Computed values

At the SevenNet-0 (machine-learned potential) level, LaYTi₂O₆ (P4/mmm) shows an average volume per atom of 12.1 A^3/atom. At the LDA level, molybdenum sulfide selenide (MoSeS) (P6̄m2) shows a me* of 0.65 mₑ. According to r²SCAN, Al6PN5 (P31m) has a me* of 0.31 mₑ. At the HSEsol level, STO (SrTiO₃) (R3m) shows a calculated band gap Eg of 3.53 eV. In the lab, SrTiO3 (Pm-3m) shows a band gap of 3.2 eV (bulk). At the WC level, niobium phosphide (NbP) (Fm3̄m) shows an average volume per atom of 15.9 A^3/atom. At the PBE+U level, AgMnFeF₆ (P321) shows an average volume per atom of 14.7 A^3/atom. According to PBE, cobalt (Co) (Im3̄m) has a mean density of states in a window of roughly ±0.2 eV centred on EF of 1.502 states/eV per atom, a mean magnitude of the group velocity on the Fermi surface of 3.236 10⁵ m/s, a spin polarisation of the electronic states near the Fermi level of -80.42 % and a largest atomic spin magnetic moment of 1.760 Bohr magnetons. Experimentally, Co (Im-3m) has an ordered moment of 1.7 μB (film, for Co). According to PBEsol, zinc-blende ZnSe (F-43m) (+0.5% biaxial strain in the (001) plane) has a calculated band gap Eg of 1.19 eV. In experiments on unstrained ZnSe (F-43m), the band gap is 2.58 eV (298 K, direct). According to rev-vdW-DF2, MgGeO2 (Cm) has a heat of formation of -1.96 eV/atom. At the PBE+D3(BJ) level, SnGeCO (R3m) shows a calculated min. direct gap of 1.585 eV. According to PBE, MgCd2Te3 (P3m1) has a lattice parameter along the a axis of 4.662 Å, a cell length c of 11.39 Å, a crystallographic density Dx of 4.893 g/cc and an average distance from each atom to its closest neighbor of 2.844 Å. According to PBE, Zr₂RuPtNi₂Si₄ (C222) has a lattice parameter along the a axis of 5.429 Å, a lattice constant b of 10.08 Å, a cell length c of 5.433 Å, a crystallographic density Dx of 7.910 g/cc and an average distance from each atom to its closest neighbor of 2.451 Å. At the SevenNet-l3i5 (machine-learned potential) level, MnAlPb (P4/nmm) shows a bulk modulus B0 of 38 GPa. At the r²SCAN level, an isolated sheet of molybdenum disulphide (MoS₂) (uniaxially strained by +1.5% along a shortest lattice vector) shows a VBM depth below vacuum of 6.05 eV. At the PBE level, Y₄AlGaN₆ (Cm) shows a calculated min. direct gap of 1.960 eV. According to rev-vdW-DF2, GeIn₂S₂Te₂ (R3m) has an average volume per atom of 25.7 A^3/atom.